Computed values

Task: estimate the PBE result for Sn2STe (Pm).
Answer: mean distance from the Sn site to its first shell of neighbours 2.715 Å

Task: estimate the PET-MAD-S 1.6 (machine-learned potential) result for Al3B5As8 (Cm).
Answer: bulk modulus 89 GPa

Task: estimate the AM05 result for Co3PdNi3 (R3) (remark: doubtful: it includes the strain energy of another functional's geometry).
Answer: formation energy 0.0 eV/atom

Task: estimate the PET-OMat-S (machine-learned potential) result for Y4InN5 (R-3m) (remark: without LO-TO splitting).
Answer: highest zone-center phonon 551 cm-1

Task: estimate the PET-OMat-S (machine-learned potential) result for RuPbS4 (Cmmm).
Answer: volume 23 Å³/atom

Task: estimate the vdW-DF-cx+U result for LaGdV2O6 (P4/mmm) (remark: not the ground state; doubtful).
Answer: magnetic moment 0.9 μB/atom

Q: What does PBE+SOC give for Cu3Au-type Cu3Pt?
A: The density of states within about 0.2 eV of the Fermi level is 0.467 states/eV per atom.

Task: estimate the PET-OMat-S (machine-learned potential) result for Au4Ag5Sb3 (P3m1).
Answer: elastic constant C11 101.6 GPa, elastic constant C12 78.81 GPa, elastic constant C13 64.39 GPa, elastic constant C33 78.01 GPa and elastic constant C44 1.81 GPa

Experiment gives unstrained CdZnSe2 (alloy, F-43m) a band gap of 2.1 eV (experimental value quoted from Adachi's 2009 compilation).
Task: estimate the vdW-DF-C09 result for CdZnSe2 (P6_3mc) (ε_biax = +1.5% in the (0001) plane).
Answer: computed smallest direct gap 0.817 eV

When SiC (24-layer polytype, R3m) is measured, the volume is 10.37 Å³/atom (diffraction).
Q: What does PET-OMAD-S (machine-learned potential) give for SiC (C2/c)?
A: The volume is 10 Å³/atom.

Q: What does PBEsol give for scheelite-type CeAsO4?
A: The magnetic moment is 0.2 μB/atom.

Task: estimate the SevenNet-l3i5 (machine-learned potential) result for Pb2ZrTiO6 (Amm2).
Answer: volume 14 Å³/atom

Task: estimate the PBEsol result for Ag3CuAu2Sn2 (Pm).
Answer: mean distance from the Au site to its 12 nearest neighbours 2.915 Å

Q: What does r2SCAN give for Cs2AuGaI6 (P4/mmm)?
A: The density is 5.431 g/cm³, the mean distance to the nearest neighbour is 3.095 Å, the lattice constant a is 5.816 Å, the lattice constant c is 11.69 Å and the mean distance from the Ga site to its 6 nearest neighbours is 2.854 Å.

Q: What does PET-OMat-S (machine-learned potential) give for Al3NAs2 (I-4m2)?
A: The shear modulus (Hill average) is 54.80 GPa, the Young's modulus (Hill average) is 136.9 GPa, the elastic constant C11 is 180.4 GPa, the elastic constant C12 is 41.88 GPa, the elastic constant C13 is 65.95 GPa and the elastic constant C33 is 117.0 GPa.

When SiO2 (P3221) is measured, the shear modulus is 44.3 GPa (295 K, Voigt-Reuss-Hill average of measured elastic constants) and the Young's modulus is 76 GPa (quartz, single crystal, whisker, tensile along whisker axis).
Task: estimate the PBE result for alpha-quartz SiO2.
Answer: shear modulus (Hill average) 42.45 GPa and Young's modulus (Hill average) 95.52 GPa

Task: estimate the PET-OMat-S (machine-learned potential) result for PdCo2MnNi4 (P-4m2).
Answer: lowest optical phonon at the zone centre (negative if imaginary) 132.2 cm⁻¹

Task: estimate the HSE06@PBE result for Sn3Ge2SiN8 (Pm) (uniaxially strained by -0.75% along [100]).
Answer: computed smallest direct gap 2.039 eV

Task: estimate the MACE-MPA-0 (machine-learned potential) result for Sc4InN5 (R-3m) (-3% biaxial strain in the (0001) plane, other dimensions held).
Answer: energy relative to the unstrained cell 35.79 meV/atom and mean in-plane stress, positive in tension -17.47 GPa

Task: estimate the PBE result for IrZr (Pm-3m).
Answer: computed band gap 0.0 eV

Q: What does PBE give for RbNa3O2 (P-3m1) (on the lattice of RbAg3O2)?
A: The elastic constant C11 is 11.03 GPa, the elastic constant C12 is 21.04 GPa, the elastic constant C13 is 5.93 GPa, the elastic constant C33 is -2.79 GPa and the elastic constant C44 is 4.18 GPa.

Q: What does PBEsol give for Mg3Zn5O8 (P3m1) (uniaxially strained by +3% along [1-100])?
A: The electron effective mass is 0.24 m_e.

Q: What does MACE-MPA-0 (machine-learned potential) give for Hg2O (Pn-3m) (under 1 GPa pressure)?
A: The volume is 24 Å³/atom.

Experimentally, InN (P63mc) has a = 3.533, c = 5.693 Å (300 K) and a density of 6.81 g/cm³ (298 K).
Q: What does r2SCAN give for wurtzite InN (P63mc)?
A: The lattice constant a is 3.551 Å, the lattice constant c is 5.728 Å, the density is 6.839 g/cm³, the mean distance to the nearest neighbour is 2.163 Å, the shortest distance from N to its first shell of neighbours is 2.163 Å and the longest distance from N to its first shell of neighbours is 2.173 Å.